Computed values

Sn2F3I (space group Cmcm), +1% uniaxial strain along [100], other dimensions held; LDA; theoretical smallest direct gap 2.373 eV
α-LiGaO2 (space group R-3m), +2.4% uniaxial strain along [11-20], other dimensions held; PBE0@PBE; theoretical smallest direct gap 6.297 eV [observed: unstrained LiGaO2 (orthorhombic, Pna21): band gap 5.6 eV]
Ba₂PbSn₃O₉ (space group P4/mmm), at 10 GPa; r2SCAN; theoretical smallest direct gap 3.111 eV
TaNbV₂O₁₀ (space group Pm), shear strain of +3.38% between the [010] and [100] directions; r2SCAN; theoretical smallest direct gap 2.107 eV
InSbS₃ (space group C2/m); TPSS; theoretical smallest direct gap 1.330 eV
MgGa₂GeN₄ (space group I4̄), +1.5% (001) biaxial strain, out-of-plane dimension fixed; HSE06@PBE; theoretical smallest direct gap 3.023 eV
Li₂BiNbO₆ (space group R3); HSE06@PBE; theoretical smallest direct gap 3.020 eV
indium(II) sulfide (space group P6̄m2), at the lattice parameters of InSe; GW (G0W0@PBE); theoretical smallest direct gap 0.971 eV [observed: unstrained InS (Pnnm): smallest direct gap 2.45 eV (single crystal, 290 K, electroreflectance)]
orthorhombic ferrous disulfide, (001) plane strained biaxially by +1%; PBE; theoretical smallest direct gap 1.066 eV
PbSi5C6 (space group P3m1), -3.6% biaxial strain in the (0001) plane; HSE06; theoretical smallest direct gap 0.700 eV
WMo₂S₆ (space group Cm), [010] axis strained uniaxially by -1.5%; HSE06@PBE; theoretical smallest direct gap 2.113 eV
YAl₅N₆ (space group P3m1), +4.5% (112̄0) biaxial strain, out-of-plane dimension fixed; HSE06@PBE; theoretical smallest direct gap 3.561 eV